Simulation summary

SiO2 [Cmc21] by hybrid DFT (HSE06) → calculated E_gap 7.63 eV; vs observed: SiO2 (phase not stated): band gap 9.0 eV (indirect)
Rb2Si4O9 [P31m] by r²SCAN+rVV10 → calculated E_gap 4.10 eV
Ag₃ScSb₂S₆ [R3̄] by HSEsol → calculated E_gap 1.97 eV
Mg5PdCd4Si10P20 [I-4] by G0W0 with spin-orbit coupling → calculated E_gap 0.97 eV
Sr8Zn15PdO24 [Pm] by hybrid DFT (HSE06) → calculated E_gap 2.96 eV
ScGaO3 [P63cm] by DD-RSH-CAM with spin-orbit coupling → calculated E_gap 6.18 eV
Fe₂VAl [F4̄3m] by hybrid DFT (HSE06) → calculated E_gap 0.00 eV
Na₂SrTeI₂ [Ibam] by hybrid DFT (HSE06) → calculated E_gap 3.62 eV
ordered KBaZr₀.₅Ti₀.₅TaO₆ [R3̄m] by DD-RSH-CAM with spin-orbit coupling → calculated E_gap 4.61 eV
Sr₄Sc₂O₆Te [I4/mmm] by hybrid DFT (HSE06) → calculated E_gap 3.05 eV
ordered In₀.₅GaAl₀.₅O₃ [P2₁/m] by DFT (r2SCAN) → calculated E_gap 3.13 eV
ordered Hg₀.₅Cd₀.₅P₂ [Pc] by hybrid DFT (HSE06) → calculated E_gap 2.05 eV
PoO(TeO₃) [P2₁2₁2₁] by hybrid DFT (HSE06) → calculated E_gap 3.18 eV
low-temperature 4H-SrMnO₃ by hybrid DFT (HSE06) → calculated E_gap 3.64 eV; vs observed: SrMnO3 (4H hexagonal perovskite, P63/mmc): band gap 2.5 eV (film, UV-Vis transmission)
NaHfBO4 [Pnma] by hybrid DFT (HSE06) → calculated E_gap 5.84 eV
LaNb₃O₉ [Pna2₁] by hybrid DFT (HSE06) → calculated E_gap 3.67 eV; vs observed: LaNb3O9 (perovskite): band gap 3.22 eV